DFT results

PBE gives α-Sn (space group Fd-3m) a volume of 36.8 Å³ per atom. In experiments on it, the volume is 34.19 Å³/atom (diffraction).
PBEsol predicts that a (11-20) slab of In3NPSb (space group P3m1, trigonal) (thickness t = 6.1 Å) (remark: doubtful: the gap is so narrow that the bands may be crossed or inverted) has a theoretical band gap of 0.12 eV.